First-principles data

Crystal & Space group & Case & experiment & Theory & Remark & Result \\
\hline
L12 Fe3Pt & - & - & ordered moment 2.7 μB (ordered fcc, for Fe), ordered moment 0.5 μB (Cu3Au type, for Pt, 4.2 K, atomically ordered) & revPBE & - & site-resolved spin magnetic moment of Fe 2.82 μ_B; site-resolved spin magnetic moment of Pt 0.40 μ_B \\
rhombohedral CsGeBr3 & - & - & a = 7.905, c = 9.976 Å (powder X-ray diffraction) & optB88-vdW & - & lattice constant a 7.863 Å; length of lattice vector c 9.835 Å \\
jeppeite (K2Ti6O13) & C2/m & - & volume 12.73 Å³/atom (diffraction) & RPBE & - & V/N 13.4 Å^3/atom \\
spinel Tm2CdS4 & - & at the r²SCAN equilibrium geometry & optical gap 2.4 eV (spinel, approximate, optical absorption) & r2SCANh & 4f levels left out & theoretical minimum direct energy gap 2.20 eV \\
niobium fluoride NbF5 & C2/m & - & formation enthalpy -1813.8 kJ/mol (298 K) & PBEsol & it relaxed far from the starting structure & ΔH_f -3.11 eV atom⁻¹ \\
rhombohedral Sb2Te3 & R-3m & - & shear modulus 18 GPa (polycrystal, 300 K, resonant ultrasound), Young's modulus 45 GPa (polycrystal, 300 K, resonant ultrasound) & PBE+D3 & - & isotropic shear modulus 25.4 GPa; Young's modulus (isotropic average) 62.7 GPa; Poisson's ratio of a randomly oriented polycrystal 0.233; elastic constant C11 81.5 GPa; elastic constant C12 18.5 GPa; elastic constant C13 26.9 GPa \\
monoclinic GaTe & C2/m & - & band gap 1.66 eV (298 K) & HSE06, corrected for spin-orbit coupling & - & theoretical energy gap 1.89 eV \\
huntite-type GdFe3(BO3)4 & - & - & - & HSEsol & - & theoretical energy gap 3.77 eV \\
zircon-type YVO4 & - & - & highest zone-centre phonon 891 cm⁻¹ (powder, FT-Raman) & r2SCAN+D3 & without LO-TO splitting & top zone-centre optical mode 921 cm-1 \\
B1 RbBr & - & - & volume 40.65 Å³/atom (diffraction) & r2SCANh & - & V/N 41.5 Å^3/atom \\
K6Yb3P5S20 & C2/c & - & - & r2SCAN+rVV10 & - & V/N 27.6 Å^3/atom \\
K3CdB5O10 & P21/c & - & - & r2SCANh & - & ΔH_f -2.42 eV atom⁻¹ \\